Simulation summary

| Crystal | Symmetry | System | Theory | Remark | Result | lab value |
|---|---|---|---|---|---|---|
| ordered Ta$_{0.5}$Nb$_{0.5}$As$_{0.5}$P$_{0.5}$ | Imm2 | biaxially strained by -3.6% in the (010) plane, cell otherwise fixed | r2SCAN | - | DOS within ~0.2 eV of E$_F$ 0.142 states/eV per atom; E(ε) − E(0) 61.83 meV atom⁻¹; direction-averaged in-plane stress σ$_{ip}$ (positive for tension) -17.69 GPa | - |
| BaPO$_3$ | P2$_1$/c | - | rSCAN | - | theoretical VBM–CBM gap 5.81 eV | - |
| SiO$_2$ | C2/c | -4.5% strain applied along the [010] axis | Tersoff (force field) | - | volume 15.4 Å³/atom | unstrained SiO2 (C2/c): volume = 17.22 Å³/atom (diffraction) |
| Y3GeN3O2 | Fmm2 | +1.5% biaxial strain in the (001) plane | HSE06@PBE | - | theoretical VBM–CBM gap 3.66 eV | - |
| MgZn3O4 | Cm | +4.5% biaxial strain in the (001) plane, other dimensions held | CHGNet 0.3.0+D3(BJ) (machine-learned potential) | - | E(ε) − E(0) 37.23 meV atom⁻¹; direction-averaged in-plane stress σ$_{ip}$ (positive for tension) 10.42 GPa | - |
| antifluorite Li$_2$O | - | - | PBE | - | volume 8.2 Å³/atom | volume = 8.26 Å³/atom (diffraction) |
| BaSnO3 | Pm-3m | on the lattice of BaPbO3 | LDA | - | theoretical VBM–CBM gap 0.00 eV | unstrained BaSnO3 (cubic perovskite, Pm-3m): band gap = 2.99 eV (single crystal, 297 K, indirect, optical transmission) |
| MgSnTa$_2$O$_8$ | Amm2 | biaxially strained by +1% in the (010) plane, cell otherwise fixed | r2SCAN | - | average electron effective mass 1.12 mₑ | - |
| Ge$_2$Si | I$\bar{4}$m2 | +1% equibiaxial strain in (110) | PET-MAD-S 1.6 (machine-learned potential) | without LO-TO splitting | highest optical phonon frequency at Γ 394 cm^-1 | - |
| Bi$_4$Ti$_3$O$_{12}$ | C2/m | -0.8% equibiaxial strain in (001) | PBE | - | longest O bond length in the first coordination shell 2.905 Å; strain component in the direction normal to (001) 0.668 % | - |
| GeSi$_5$ | Pmma | -2.4% strain applied along the [010] axis | GLLB-SC | - | theoretical minimum vertical band gap 0.743 eV | - |
| ordered In$_{0.5}$Al$_{0.5}$Sb$_{0.5}$As$_{0.5}$ | R3m | - | PBE | without LO-TO splitting | highest optical phonon frequency at Γ 294 cm^-1 | - |